Formula, Symmetry, System, Method, Volume per atom [Å^3/atom], expt.
Mg₂AgPdSb₂, "P4̄m2, no. 115", -, PET-OMAD-S (machine-learned potential), 21.5, -
Zr₂TaHfN₄, "P6̄m2, no. 187", -, PBEsol, 11.3, -
6H-SiC, -, +1.6% [0001] uniaxial strain, MEAM (force field), 10.5, "unstrained SiC (6-layer polytype, P63mc): volume 10.36 Å³/atom (diffraction)"
CsAu, "Pm3̄m, no. 221", "(110) biaxial strain, ε = +2.4%", AM05, 38.3, unstrained CsAu (Pm-3m): volume 38.71 Å³/atom (diffraction)
B2 TiOs, Pm-3m, -, optB88-vdW, 14.8, volume 14.47 Å³/atom (diffraction)
IrO₂, "P4₂/mnm, no. 136", -, PBEsol, 10.5, volume 10.68 Å³/atom (diffraction)
Ti₂CGe MAX phase, -, +1.5% [0001] uniaxial strain, PBEsol, 13.1, -
zincite (ZnO), -, "(0001) biaxial strain, ε = +0.75%", PET-OMat-S+D3(BJ) (machine-learned potential), 12.2, "unstrained ZnO (P63mc): volume 11.90 Å³/atom (293 K, diffraction)"
NaNSiO, "R3m, no. 160", -, PBEsol, 16.0, -
ScInAlN₃, "P3m1, no. 156", -, PBEsol, 10.7, -
zinc-blende GaAs, -, -, r2SCAN, 22.8, volume 22.59 Å³/atom (diffraction)
fluorite-type ScH₂, -, -, PW91, 9.1, volume 9.12 Å³/atom (diffraction)